Simulation summary

Within GGA-PBE, an In3Ga2AsSb4(11-20) slab (R3m, rhombohedral) (slab thickness = 6.8 Å) is found to have a valence band maximum below the vacuum level of 4.67 eV. Within PBE+D3(BJ), the In_W defect in WMoSe3Te (P3m1, trigonal) (site fraction 1/4) is found to have a cell parameter a of 3.409 angstrom, a lattice parameter c of 12.80 angstrom, a ⟨d⟩ from the doped site to its 6 NNs of 2.683 angstrom and a volumetric strain based on volume per atom of 3.414 %. Within GGA-PBE, InGa2Al2AsP4 (Cm, monoclinic) is found to have an average distance from As to its 4 nearest neighbors of 2.475 angstrom and an average distance from P to its 4 nearest neighbors of 2.434 angstrom. a CuBi2(101) slab (I4/mcm, tetragonal) (slab thickness = 8.8 Å) was studied in GGA-PBEsol, where its mean NN distance equals 2.726 angstrom, its slab thickness d between the centres of the outermost atoms equals 6.861 angstrom and its minimum nearest-neighbour distance equals 2.537 angstrom. Within GGA-PBE, a neutral Cd-on-Zn antisite in MgCd2ZnTe4 (P1) (32-atom cell) is found to have an average nearest-neighbor outward relaxation at the defect site of 0.149 angstrom and a maximum host-atom displacement of 0.156 angstrom. Within GGA-PBE, Ti3Pt3Ge2Si (I-4m2, tetragonal) (remark: without LO-TO splitting) is found to have a highest-frequency Γ mode without LO–TO splitting of 321 cm⁻¹. As2SSeBrCl (Pm, monoclinic) was studied in LDA, where its CBM effective mass equals 0.35 m₀. Within PBEsol+D3, a two-dimensional crystal of BiSbSe2Te (R-3m, rhombohedral) (1 layer thick) is found to have a conduction band minimum below the vacuum level of 4.80 eV. Within r²SCAN, a (0001) thin film of Li5In4 (thickness ≈ 9 Å, indexed as {111} in the underlying cubic cell, Cd substituted for the outermost Li) (remark: doubtful) is found to have an E_vac − E_F of 4.05 eV. O substituting for N (site 1 of 3) in Hf2Ti3N5 (C2/m) (1 in 15) was studied in MACE-MPA-0 (machine-learned potential), where its energy of substitution equals -1.67 eV. a Ga3P2As(100) slab (I-4m2, tetragonal) (slab thickness = 5.8 Å) was studied in MS2, where its valence band maximum below the vacuum level equals 5.38 eV. a TiTaSi4(010) slab (Amm2, orthorhombic) (slab thickness = 7.1 Å) was studied in GGA-PBE, where its E_vac − E_F equals 4.64 eV. The C_Si defect (site 2 of 2) in R8 elemental silicon (site fraction 1/32) was studied in MACE-MPA-0 (machine-learned potential) (remark: doubtful), where its energy of substitution equals 2.57 eV. a Ti2WSi6(001) slab (C2/m, monoclinic) (slab thickness = 9.1 Å) was studied in GGA-PBEsol, where its E_vac − E_F equals 4.94 eV. Within LDA, LaYSc2O6 (Cm) is found to have a softest optical mode frequency at q = 0 (negative if unstable) of 72.50 cm⁻¹. titanium(II) selenide (P63/mmc, hexagonal) was studied in GGA-PBEsol, where its cell parameter a equals 3.357 angstrom, its lattice parameter c equals 6.756 angstrom, its volumetric mass density equals 6.390 g cm⁻³, its mean NN distance equals 2.571 angstrom and its minimum nearest-neighbour distance equals 2.571 angstrom. When it is measured, a = 3.559, c = 6.22 Å (diffraction). The C_N defect (site 1 of 6) in InGa3Al2N6 (Cm, monoclinic) (site fraction 1/12) was studied in GGA-PBE, where its cell parameter a equals 17.12 angstrom, its length of lattice vector b equals 3.230 angstrom, its lattice parameter c equals 5.264 angstrom, its ⟨d⟩ from the doped site to its 4 NNs equals 2.046 angstrom and its volumetric strain based on volume per atom equals 0.922 %. Within PW91, a BaTeS2(100) slab (P-421m, tetragonal) (slab thickness = 14.4 Å) (remark: doubtful: it includes the strain energy of another functional's geometry) is found to have a surface formation energy of 0.27 J m-2. a PtNiSi2(100) slab (Pmn21, orthorhombic) (slab thickness = 7.0 Å) was studied in GGA-PBE, where its surface formation energy equals 1.58 J m-2. Within HSE06@PBE, an Al2AsP(010) slab (Pmc21, orthorhombic) (slab thickness = 6.8 Å) is found to have a calculated band gap of 2.13 eV. The (100) surface of CoNi2Si6 (Immm) (3.8 Å film) was studied in GGA-PBE, where its mean NN distance equals 2.306 angstrom, its slab thickness d between the centres of the outermost atoms equals 2.105 angstrom and its minimum nearest-neighbour distance equals 2.298 angstrom. Within GGA-PBE, a CdHgTe2(11-20) slab (P3m1, trigonal) (slab thickness = 4.7 Å) is found to have a mean NN distance of 2.771 angstrom, a slab thickness d between the centres of the outermost atoms of 2.816 angstrom and a minimum nearest-neighbour distance of 2.771 angstrom. Within rev-vdW-DF2, the (010) surface of GeSi3 (Imm2) (6.4 Å film, hydrogen-capped) is found to have a calculated minimum direct band gap of 1.292 eV. Within r²SCAN, Cu7AuAg4Sn4 (P-43m, cubic) is found to have a cell volume per atom of 16.1 A^3/atom. Within GGA-PBEsol, a mercury(II) telluride(110) slab (F-43m, cubic) (slab thickness = 13.8 Å) is found to have a valence band maximum below the vacuum level of 4.83 eV. Experiment gives HgTe (F-43m) an ionisation energy of 5.5 eV (photoelectric threshold). A neutral Zr vacancy in a sheet of ZrS2 (36-atom cell) was studied in r²SCAN, where its calculated maximum bandgap in the neighbourhood of the Fermi energy equals 1.392 eV and its calculated E_gap (HOMO-LUMO) equals 1.392 eV. gallium monophosphide was studied in GGA-PBEsol, where its ΔH_f equals -0.38 eV atom⁻¹. As measured, it has a formation enthalpy of -102 kJ/mol (cubic). MgZnCd2O4 (Pm, monoclinic) was studied in GGA-PBEsol, where its bulk elastic modulus equals 117 GPa. Within GGA-PBE, an YTiSi(100) slab (P4/nmm, tetragonal) (slab thickness = 8.1 Å) (remark: doubtful) is found to have a net magnetic moment μ of 0.27 μB per atom. Within PBEsol+D3, a two-dimensional crystal of As4P3Br3 (Cm, monoclinic) (number of layers: 2) (remark: doubtful) is found to have a valence band maximum below the vacuum level of 4.99 eV. The (001) surface of Rh2Al9 (P21/c) (8.6 Å film) was studied in LDA (remark: doubtful: it includes the strain energy of another functional's geometry), where its surface formation energy equals 1.89 J m-2. Within GGA-PBEsol, cubic strontium dichloride is found to have a ⟨ε_∞⟩ of 3.018, a n_∞ (orientational average) of 1.737 and a refractive index difference n_e − n_o of 0.000. As measured, it has an electronic permittivity of 2.86 (Lorentz-oscillator analysis of infrared reflectivity) and a refractive index of 1.65 (at 589 nm).